First-principles data

Calculations on tetragonal BaFe2As2 ((001) biaxial strain, ε = +2%) with DFT (PBE) yield a calculated band gap of 0.0 eV. In experiments on unstrained BaFe2As2 (phase not stated), the band gap is 0 eV (a metal, no gap). Calculations on trigonal In8Te2Se3S3 (space group P3m1) (-1.6% [1-100] uniaxial strain) with PBE+D3(BJ) (remark: doubtful: the gap is so narrow that the bands may be crossed or inverted) yield a calculated band gap of 0.0 eV. Calculations on SbSBr (space group Pnma) with r²SCAN+D3(BJ) yield a calculated band gap of 1.9 eV. Experiment gives SbSBr (Pnma) a band gap of 2.22 eV (SbSI type). Calculations on tetragonal TaVRu2 (space group P4/mmm) ((001) biaxial strain, ε = -2.25%) with DFT (PBEsol) yield a calculated band gap of 0.0 eV. With optB88-vdW, we obtain for InGa4N5 (space group R3m) (+3% shear strain between [11-20] and [1-100]) a calculated band gap of 0.5 eV. Experiment gives InGa4N5 (alloy, P63mc) a band gap of 2.66 eV (film, 45 nm, band-edge photoluminescence peak). Calculations on wurtzite InP (space group P63mc) (+4.5% shear strain between [11-20] and [1-100]) with GW (G₀W₀@LDA) yield a calculated band gap of 0.9 eV. In the lab, InP (P63mc) shows a band gap of 1.42 eV (nanostructure, 300 K, photoluminescence). With PBEsol+D3(BJ), we obtain for 4H-SiC (space group P63mc) (-1.6% biaxial strain in the (0001) plane) a calculated band gap of 2.0 eV. When unstrained SiC (4H polytype, P63mc) is measured, the band gap is 3.26 eV. With r2SCAN meta-GGA, we obtain for trigonal Y3AlN4 (space group P3m1) (constrained to the In3AlN4 lattice) a calculated band gap of 2.5 eV.